{"formula": "rhombohedral GeTe", "xc": "PET-MAD-S 1.6 (machine-learned potential)", "atomic volume [Å3/atom]": 27.8, "measured": "GeTe (Fm-3m): volume = 26.81 Å³/atom (diffraction)"}
{"formula": "MnPTe3", "sg": "C2/m", "xc": "PBE+D2", "magnetic moment per atom [Bohr magnetons per atom]": 0.00}
{"formula": "Fe2CoPd", "sg": "P4/mmm, #123", "case": "in the Fe2CoNi lattice", "xc": "DFT (PBEsol)", "remark": "doubtful", "N(E) within ~0.2 eV of EF [states/eV per atom]": 1.122, "spin polarisation of the electronic states near the Fermi level [%]": -7.56}
{"formula": "Cd5HgS2Se4", "sg": "P3m1", "case": "+1.6% biaxial strain in the (0001) plane", "xc": "HSE06@PBE", "calculated Eg (direct) [eV]": 1.040}
{"formula": "SnPbSi", "sg": "Cm", "xc": "DFT (PBEsol)", "N(E) within ~0.2 eV of EF [states/eV per atom]": 0.135}
{"formula": "WN", "sg": "P63/mmc, #194", "xc": "SevenNet-l3i5 (machine-learned potential)", "atomic volume [Å3/atom]": 10.1, "measured": "WN (P-6m2): volume = 10.23 Å³/atom (diffraction)"}
{"formula": "ZrNBr", "case": "sheet", "xc": "HSE06@PBE", "E_vac − E_VBM [eV]": 6.89}
{"formula": "Fe3Pt2Ni3", "sg": "Pmmm", "case": "-0.5% biaxial strain in the (010) plane", "xc": "DFT (PBEsol)", "magnetic moment per atom [Bohr magnetons per atom]": 1.38}
{"formula": "PbFe2SnO6", "sg": "Fm-3m, #225", "xc": "PBE+U", "magnetic moment per atom [Bohr magnetons per atom]": 0.82}
{"formula": "Nb4Zn3In6Si3", "sg": "Pmm2", "xc": "PET-OMat-S (machine-learned potential)", "E_form [eV per atom]": 0.01}
{"formula": "SrCaO2", "sg": "P-6m2, #187", "xc": "GW (G₀W₀@PBE)", "calculated Eg (direct) [eV]": 4.810}
{"formula": "CsKO", "sg": "F-43m", "case": "+1.6% biaxial strain in the (111) plane, other dimensions held", "xc": "PBE+D3(BJ)", "calculated electronic band gap [eV]": 1.73}
{"formula": "HfGeO4", "sg": "P-4m2, #115", "xc": "LAK", "electron effective mass m* [mₑ]": 0.30}
{"formula": "Pt5NiGe3Si", "sg": "Amm2", "xc": "DFT (r2SCAN)", "remark": "doubtful: it includes the strain energy of another functional's geometry", "E_form [eV per atom]": -0.47}
{"formula": "CoTiSn", "sg": "P63/mmc, #194", "xc": "PET-OMat-S (machine-learned potential)", "bulk modulus B [GPa]": 130}
{"formula": "MoWS4", "sg": "C2/m", "xc": "GFN1-xTB (tight binding)", "calculated Eg (direct) [eV]": 2.089, "measured": "MoWS4 (alloy, P63/mmc): smallest direct gap = 1.85 eV (photoluminescence)"}
{"formula": "Ba3NiSi2O8", "sg": "C2/c, #15", "xc": "PBE+U", "magnetic moment per atom [Bohr magnetons per atom]": 0.14}
{"formula": "marcasite-type RuP2", "case": "(100)-plane biaxial strain: +3%, cell clamped out of plane", "xc": "HSE06@PBE", "calculated Eg (direct) [eV]": 1.649}
{"formula": "Si3C2Ge", "sg": "Imm2, #44", "case": "(001)-plane biaxial strain: -3%, cell clamped out of plane", "xc": "DFT (r2SCAN)", "N(E) within ~0.2 eV of EF [states/eV per atom]": 0.111, "avg. in-plane stress (+ = tension) [GPa]": -12.16}
{"formula": "orthorhombic LaScO3", "sg": "Pnma, #62", "case": "(001) in-plane biaxial strain of -1%", "xc": "DFT (PBE)", "electron effective mass m* [mₑ]": 1.18}
{"formula": "EuScMn4P4", "sg": "P2/m, #10", "case": "+2.4% uniaxial deformation along [010]", "xc": "DFT (PBEsol)", "magnetic moment per atom [Bohr magnetons per atom]": 1.41}
{"formula": "LiTi2Se4", "sg": "Fd-3m, #227", "xc": "DFT (PBEsol)", "calculated electronic band gap [eV]": 0.00}
{"formula": "Ga4Te2SeS", "sg": "P3m1, #156", "xc": "PBE+D3(BJ)", "E_form [eV per atom]": -0.44}
{"formula": "Pb3ZrHf2O9", "sg": "P4/mmm, #123", "xc": "DFT (PBEsol)", "atomic volume [Å3/atom]": 14.0}